Crystal & Space group & Case & Functional & Remark & Result & measured \\
\hline
Rh-Co-Sn compound Rh$_2$CoSn & I4/mmm & - & r2SCAN & - & E$_f$ -0.27 eV atom⁻¹ & - \\
calcium lead telluride (CaPb$_3$Te$_4$) & Cmmm & - & r2SCAN & - & formation energy E$_f$ of the most favorable swap defect between two different elements -0.13 eV & - \\
strontium cobalt fluoride (SrCo$_2$F$_6$) & P$\bar{3}$1m & - & r2SCAN+rVV10 & - & mass per unit volume 4.19 g/cm³; decomposition energy ΔE$_d$ (compound minus competing phases) 38 meV per atom; cohesive energy (E$_{coh}$) 4.81 eV atom⁻¹ & - \\
lithium tantalum technetium oxide (Li$_{18}$Ta$_{17}$TcO$_{36}$) & P3m1 & - & r2SCAN & the magnetic order is undecided & net magnetization 0.03 μ_B/atom & - \\
Dy-Hg-Sn compound Dy$_5$Hg$_2$Sn & I4/mcm & (001) facet & r2SCAN & - & WF 3.82 eV & - \\
Zr-Cu-Al compound Zr$_2$CuAl$_5$ & P4/mmm & - & r2SCAN & - & bulk modulus B$_0$ 116 GPa & - \\
cubic antiperovskite Mg$_3$SbN & - & - & r2SCAN+rVV10 & - & elastic shear modulus 70 GPa; elastic modulus 166 GPa & - \\
Lu2O3 & Ia-3 & - & SCAN & - & mass per unit volume 9.52 g/cm³ & density 9.42 g/cm³ (bcc) \\
Na-Zn compound NaZn$_{12}$ & I4/mmm & - & r2SCAN & - & net magnetization 0.00 μ_B/atom & - \\
strontium iron nitride (Sr$_8$Fe$_3$N$_8$) & C2/m & point defect v$_{\mathrm{N}}^{×}$, N-rich limit & r2SCAN & - & formation enthalpy 2.20 eV & - \\
wurtzite-derived Zn$_2$PN$_3$ & - & - & a hybrid's calculation of manganese's light (HSE06 ΔSCF on r2SCAN+U's structure, scaled to measurement) & - & luminescence energy of divalent manganese 1.873 eV & - \\
O7 Si2 Tm2 & C2/m & point defect v$_{\mathrm{O}}^{×}$, O-rich limit & r2SCAN & - & formation enthalpy 5.99 eV & - \\
orthorhombic LaYO$_3$ & - & point defect Ag$_{\mathrm{i}}$ & the study of a defect (r2SCAN, against HSE06's band edges) & - & energy of formation of the defect with the Fermi energy at the gap centre, in the growth limit that favours it 4.11 eV; formation energy of the interstitial with the Fermi level at midgap, referenced to the pure element 4.11 eV & - \\
inverse spinel Zn$_2$SnO$_4$ & P4$_1$22 & - & r2SCAN+rVV10 & - & mass per unit volume 6.48 g/cm³; decomposition energy ΔE$_d$ (compound minus competing phases) 3 meV per atom; cohesive energy (E$_{coh}$) 4.39 eV atom⁻¹ & Zn2SnO4 (spinel, Fd-3m): density 6.393 g/cm³ (X-ray density) \\
CaYRuH6 & F-43m & (331) surface & r2SCAN & - & surface formation energy 0.83 J m⁻² & - \\
BaAgTl3 & I4mm & - & r2SCAN & - & E$_f$ -0.30 eV atom⁻¹ & - \\
N18 W1 & P$\bar{3}$ & - & evGW0 & - & theoretical VBM–CBM gap 3.85 eV & - \\
chromium telluride (CrTe$_5$) & P2/m & - & r2SCAN+rVV10 & - & particle elongation (Gibbs–Wulff construction) 1.06; flatness of the equilibrium crystal habit 1.96; Wulff area fraction of the main facet family 38 %; weighted surface energy of the Wulff shape 0.35 J m⁻²; ΔE$_f$ (5 nm particle) -0.052 eV atom⁻¹; equilibrium morphology sphericity 0.86 & - \\
Ir-Zn compound Ir$_3$Zn$_5$ & Cmmm & (110) facet & r2SCAN & - & WF 4.02 eV & - \\
Nb7S8 & P3m1 & - & r2SCAN & - & volume per atom 16.9 Å³/atom & - \\
LiSc2O & R-3m & - & r2SCAN & - & net magnetization 0.00 μ_B/atom & - \\
Ba1 Eu1 Hf1 O6 Zr1 & F$\bar{4}$3m & - & HSE06 & - & E$_f$ -3.40 eV atom⁻¹ & - \\
Mn-Fe-Co compound MnFe$_2$Co$_3$ & P4/mmm & (110) facet, slab: large & r2SCAN & - & DFT-r2SCAN H$_2$O adsorption energy -0.55 eV; DFT-r2SCAN NH$_3$ adsorption energy -0.87 eV; E$_{ads}$(H$_2$O) − E$_{ads}$(NH$_3$) (r2SCAN) 0.326 eV & - \\
yttrium iron silicide (YFe$_2$Si$_2$) & I4/mmm & - & PBEsol & - & volume per atom 14.5 Å³/atom & - \\
cesium strontium tantalum oxide (Cs$_2$SrTa$_2$O$_7$) & I4/mmm & - & r2SCAN & - & volume per atom 16.2 Å³/atom & - \\
CrVO4-type InPO$_4$ & - & - & HSE06 & - & theoretical direct band gap 4.84 eV; theoretical band-gap energy (incl. SOC) 4.54 eV & band gap 4.5 eV (orthorhombic) \\
thulium nickel silicide (TmNiSi$_2$) & Cmcm & - & r2SCAN & - & bulk modulus B$_0$ 138 GPa & - \\
Se1 Si2 & Cmcm & - & optB86b-vdW & - & E$_f$ -0.15 eV atom⁻¹ & - \\
copper zinc aluminum selenide (CuZn$_2$AlSe$_4$) & I$\bar{4}$2m & point defect Cl$_{\mathrm{i}}$ & the study of a defect in HSE06 (with r2SCAN's lattice and size correction) & - & HSE06 donor ionization energy 1.54 eV; defect acceptor ionization energy E$_A$ − E$_V$ calculated with HSE06 0.85 eV; HSE06 depth of the defect's deepest level from the nearer band edge 0.85 eV & - \\
lead magnesium titanium oxide (PbMg$_4$Ti$_5$O$_{16}$) & Cm & - & r2SCANh & - & E$_f$ -2.92 eV atom⁻¹ & - \\
copper indium oxide (CuIn$_{31}$O$_{32}$) & I4mm & - & r2SCAN & - & bulk modulus B$_0$ 88 GPa & - \\
Ba1 Cr1 O7 P2 & P$\bar{1}$ & - & r2SCAN+U & - & volume per atom 13.2 Å³/atom & volume 13.11 Å³/atom (diffraction) \\